DFT results

Within HSE12s+SOC, niobium tungsten molybdenum carbide (NbW2MoC4) (space group Cmm2, no. 35) is found to have a volume of 10.4 Å³/atom.
Within PBEsol, Sc2InGaN4 (space group Amm2) (-3.6% uniaxial strain along [100]) is found to have a volume of 13.6 Å³/atom.
Cu2HgSiSe3S (space group Cm) was studied in PET-MAD-S 1.6 (machine-learned potential), where its volume equals 21.7 Å³/atom.
Al6AsBP6 (space group R3m, no. 160) was studied in r2SCAN, where its volume equals 19.7 Å³/atom.
Within PBEsol, lanthanum copper germanide (La4Cu3Ge) (space group Pmm2, no. 25) is found to have a volume of 24.1 Å³/atom.
Within r2SCAN, palladium platinum hydride (PdPtH6) (space group R-3, no. 148) is found to have a volume of 8.5 Å³/atom.
Within LDA, Zn4Bi2IBr (space group I-4) is found to have a volume of 29.3 Å³/atom.
Ti2NP (space group R3m) was studied in LDA, where its volume equals 11.6 Å³/atom.
Within HSE06, delta-NbNi3 ((010)-plane biaxial strain: -0.8%) is found to have a volume of 11.8 Å³/atom. In the lab, unstrained NbNi3 (Pmmn) shows a volume of 12.32 Å³/atom (diffraction).
Within SevenNet-l3i5 (machine-learned potential), CsF6RbTe (space group P3, no. 143) ((0001)-plane biaxial strain: +1%) is found to have a volume of 20.3 Å³/atom.
iridium gallium germanide (IrGaGe) (space group F-43m, no. 216) was studied in PBEsol, where its volume equals 17.0 Å³/atom.
calcium cadmium oxide (Ca2CdO3) (space group P-3m1, no. 164) was studied in SevenNet-0 (machine-learned potential), where its volume equals 14.0 Å³/atom.
Within B3PW91, chalcopyrite AgGaSe2 (space group I-42d, no. 122) (at p = 3 GPa) is found to have a volume of 24.1 Å³/atom. In the lab, AgGaSe2 (I-42d) at ambient pressure shows a volume of 24.26 Å³/atom (diffraction).
cubic GaSb ((001)-plane biaxial strain: +1%) was studied in r2SCAN, where its volume equals 29.1 Å³/atom.
Hf3S4Te2 (space group C2/m) (+1% biaxial strain in the (100) plane) was studied in HSE06+D3(BJ), where its volume equals 24.8 Å³/atom.
cesium magnesium silver selenide (CsMgAgSe2) (space group Cmme, no. 67) was studied in PBEsol, where its volume equals 29.1 Å³/atom.
Within BEEF-vdW, Pb2Sn2HgTe5 (space group Cm) is found to have a volume of 35.8 Å³/atom.
Within PET-MAD-S 1.6 (machine-learned potential), Ti4Al3 intermetallic (space group P6/mmm, no. 191) is found to have a volume of 16.2 Å³/atom.
Within r2SCAN+D3(BJ), FI2Y (space group P63/mmc, no. 194) ((11-20)-plane biaxial strain: +1.5%) is found to have a volume of 28.8 Å³/atom.
BaCaBi2O4I2 (space group Amm2) (+3% biaxial strain in the (001) plane) was studied in r2SCAN, where its volume equals 24.4 Å³/atom.
AsB5PSb3 (space group R3m, no. 160) ((10-10)-plane biaxial strain: -0.75%) was studied in r2SCAN, where its volume equals 15.7 Å³/atom.
Within PET-OMAD-S (machine-learned potential), Ga2La2Se3Te (space group Pm, no. 6) is found to have a volume of 25.3 Å³/atom.
ordered Ge0.125Si0.875 (space group P-4m2, no. 115) was studied in GFN1-xTB (tight binding), where its volume equals 22.2 Å³/atom.
Within r2SCAN+D3(BJ), ReS3TeV (space group P3m1, no. 156) is found to have a volume of 19.7 Å³/atom.